r2SCAN meta-GGA predicts that a (0001)-oriented film of Mn2Ga2Si (roughly 10 angstroms thick, using the ordered phase's crystallographic axes) has a total magnetic moment per atom of 0.94 μ_B/atom.
r2SCAN meta-GGA predicts that VSb3Se8 (R-3m, No. 166) has a total magnetic moment per atom of 0.16 μ_B/atom.
vdW-DF2 gives the (100) surface of Co2B (I4/mcm) (9.8 Å film) a total magnetic moment per atom of 0.67 μ_B/atom.
r2SCAN meta-GGA gives a (1 1 0)-oriented surface of Nb4VMn5 (P4/mmm, No. 123) (8.5 Å thick) (remark: doubtful) a total magnetic moment per atom of 0.54 μ_B/atom.
PBEsol+SOC gives Mn2FeAl3 (P4/mmm, No. 123) a total magnetic moment per atom of 0.69 μ_B/atom.
r²SCAN+rVV10 gives a (1 0 1)-oriented surface of Mn3Ni2 (P4/mmm, No. 123) (10.8 Å thick) a total magnetic moment per atom of 2.76 μ_B/atom.
r2SCAN meta-GGA gives K2VBr6 (C2/m, No. 12) a total magnetic moment per atom of 0.11 μ_B/atom.
HSE06+D3(BJ) gives a freestanding sheet of Ta2CrS6 (C2/m, No. 12) (N = 2 layers) a total magnetic moment per atom of 0.30 μ_B/atom.
r2SCAN meta-GGA gives the (10-10) surface of Ag2CrO2 (P-3m1) (7.6 Å film) a total magnetic moment per atom of 0.55 μ_B/atom.
r²SCAN+SOC gives a (11-20)-oriented surface of GdAl2Si2 (P-3m1, No. 164) (6.3 Å thick) a total magnetic moment per atom of 1.44 μ_B/atom.
In experiments on Co2FeGe (Fm-3m), the saturation moment per atom is 1.435 μB (full-Heusler). LAK predicts that Heusler Co2FeGe (Fm-3m, No. 225) has a total magnetic moment per atom of 1.50 μ_B/atom.
r2SCAN meta-GGA gives MnPdPt4 (C2/m, No. 12) (remark: not the ground state) a total magnetic moment per atom of 0.80 μ_B/atom.
DFT (PBEsol) gives a (11-20)-oriented surface of Co2AgAl (P3m1, No. 156) (6.7 Å thick) a total magnetic moment per atom of 0.81 μ_B/atom.
optB86b-vdW predicts that a (1 0 1)-oriented surface of CaMnSb2 (P4/nmm, No. 129) (11.9 Å thick) (remark: not the ground state) has a total magnetic moment per atom of 0.62 μ_B/atom.
DFT-LDA gives FeNiZn2 (P4/mmm) a total magnetic moment per atom of 0.57 μ_B/atom.
HSE06 hybrid DFT gives the (11-20) surface of Mn2IrN (P-6m2) (4.0 Å film) a total magnetic moment per atom of 2.14 μ_B/atom.
DFT (PBEsol) predicts that TiCu2 (P63/mmc) has a total magnetic moment per atom of 0.43 μ_B/atom.
HSE06 hybrid DFT predicts that the (10-10) surface of CoPtCu4 (P-3m1) (6.7 Å film) has a total magnetic moment per atom of 0.33 μ_B/atom.
DFT (PBEsol) gives a (1 0 0)-oriented surface of ErCo2Ge2 (I4/mmm, No. 139) (7.8 Å thick) (remark: doubtful) a total magnetic moment per atom of 0.54 μ_B/atom.
HSE06 hybrid DFT predicts that a (10-10)-oriented surface of Mn2ZnC (P63/mmc, No. 194) (4.9 Å thick) has a total magnetic moment per atom of 1.78 μ_B/atom.
DFT (PBEsol) predicts that Mn2Fe4CoNi4Pd (Pmm2, No. 25) has a total magnetic moment per atom of 1.41 μ_B/atom.
HSE06 hybrid DFT predicts that SrMgCuF8 (Cm, No. 8) has a total magnetic moment per atom of 0.09 μ_B/atom.
SOGGA predicts that Co8NiPt2 (Cm, No. 8) has a total magnetic moment per atom of 1.38 μ_B/atom.
PBEsol+U+SOC predicts that BaCoO2 (P3121) has a total magnetic moment per atom of 0.75 μ_B/atom.
r²SCAN+rVV10 predicts that a (1 0 0)-oriented surface of BaMnPF (P4/nmm, No. 129) (3.9 Å thick) has a total magnetic moment per atom of 1.00 μ_B/atom.
DFT (PBEsol) predicts that the (100) surface of WFePt2 (I4/mmm) (7.5 Å film) has a total magnetic moment per atom of 0.56 μ_B/atom.
DFT (PBEsol) gives a (100)-oriented film of YZrAs (about 8 Å thick, orientation given in the ordered crystal's axes, with terbium in place of the outermost yttrium) a total magnetic moment per atom of 1.14 μ_B/atom.
DFT (PBEsol) gives a (10-10)-oriented surface of Mn2Ge (P63/mmc, No. 194) (7.1 Å thick) a total magnetic moment per atom of 1.61 μ_B/atom.
DFT-LDA gives a (110)-oriented film of Ti3Te4 (≈7 Å thick, Te → Se substitution at the outermost Te sites) a total magnetic moment per atom of 0.00 μ_B/atom.
DFT (PBEsol) gives RhCoRu2Ni2 (Cm, No. 8) (remark: doubtful: it relaxed to a cell whose proportions differ from the given one's by over 8%) a total magnetic moment per atom of 0.33 μ_B/atom.
DFT (PBEsol) predicts that FeCo3Pd2 (P-3m1, No. 164) has a total magnetic moment per atom of 1.40 μ_B/atom.
LDA+U gives a (0 0 1)-oriented surface of perovskite InCrO3 (7.7 Å thick) (remark: not the ground state) a total magnetic moment per atom of 0.60 μ_B/atom.